Measurements on unstrained FeF2 (P42/mnm) find a highest zone-centre phonon of 494 cm⁻¹ (Raman). Calculations on rutile FeF<sub>2</sub> (+1% uniaxial strain along [001], other dimensions held) with SevenNet-0 (machine-learned potential) (remark: without LO-TO splitting) yield a highest phonon wavenumber at q = 0 (without LO–TO splitting) of 366 cm^-1.

Calculations on hexagonal AlBN<sub>2</sub> (space group P-6m2) with DFT (LDA) (remark: doubtful: it includes the strain energy of another functional's geometry) yield an E<sub>form</sub> of -0.59 eV per atom.

With DFT-PBEsol, we obtain for tetragonal Li<sub>2</sub>PbWO<sub>6</sub> (space group P4/m) an elastic constant C<sub>33</sub> of 397.2 GPa and an elastic constant C<sub>44</sub> of 37.84 GPa.

Calculations on orthorhombic Ti<sub>3</sub>Mo<sub>3</sub>Al<sub>4</sub> (space group Amm2) (+3.38% shear strain between [001] and [100]) with DFT-PBEsol yield an electronic DOS in a window of about ±0.2 eV centered on the Fermi energy of 0.436 states/eV per atom, a strain energy E<sub>s</sub> of 6.894 meV atom⁻¹ and a stress in shear of 4.214 GPa.